formula  symmetry  system  functional  remark  result  observed
MnSnO3  R3c  -  PBEsol  not the ground state  a-axis lattice constant 5.382 Å; lattice parameter c 14.09 Å; theoretical density 6.248 g/cm^3; average nearest-neighbour interatomic distance 2.062 Å  -
tetragonal Pb2ZrSnO6  P4/mmm, #123  -  PBEsol  -  bulk modulus B_0 167 GPa  -
tetragonal Sn5MgO6  P4mm, #99  biaxial ε_∥ = +1.5%, (001) plane  LDA  -  m_e* 0.31 m_0  -
cubic bismuth(III) fluoride (BiF3)  Fm-3m, #225  -  r2SCAN  -  cell volume per atom 11.6 Å3/atom  volume = 12.10 Å³/atom (295 K, diffraction)
MnPt2CoB2  Cm  +1.2% biaxial strain in the (001) plane  PBEsol  -  a-axis lattice constant 7.590 Å; b 4.567 Å; lattice parameter c 5.284 Å; theoretical density 13.59 g/cm^3; average nearest-neighbour interatomic distance 2.124 Å; minimum first-shell distance around B 1.936 Å  -
Co6TaGeSi  P-6  spins ferromagnetic  PBEsol  -  magnetic moment 0.31 Bohr magnetons per atom  -
trigonal Ga2AlP3  P3m1, #156  P3m1-ordered, unlike-pair fraction 17%  PBE+D3  -  calculated energy band gap 1.49 eV  -
orthorhombic ZrSiGe2  Amm2, #38  -  PBE  -  v_t (polycrystal) 2.630 km/s; elastic-constant Debye temperature T_D 316.6 K  -
rhombohedral InVC2  R3m, #160  -  AM05  -  harmonic average of the effective mass of holes over crystal directions 0.810 m_0  -
rock-salt boron monophosphide  -  -  SevenNet-l3i5 (machine-learned potential)  -  cell volume per atom 10.7 Å3/atom  BP (F-43m): volume = 11.68 Å³/atom (diffraction)
monoclinic GeSi3O8  C2/m, #12  biaxial ε_∥ = +1%, (100) plane  PET-OMAD-S (machine-learned potential)  -  cell volume per atom 8.3 Å3/atom  -
rhombohedral Cu3TeS3Cl  R3m, #160  biaxial ε_∥ = -0.5%, (11-20) plane  HSEsol  -  calculated energy band gap 1.66 eV  -
cubic barium metastannate  -  initial space group R3m  PBEsol  doubtful  static ε_r 21.3  static permittivity = 18 (cubic perovskite)
rhombohedral ScCdInO4  R3m, #160  biaxial ε_∥ = +1.6%, (0001) plane  PBEsol  -  cell volume per atom 14.0 Å3/atom  -
orthorhombic ZrGe3O8  Pmmm, #47  -  PBEsol  -  cell volume per atom 10.4 Å3/atom  -
rhombohedral ZnHfP2  R3m, #160  at 2 gigapascals  PBE  -  calculated energy band gap 0.51 eV  -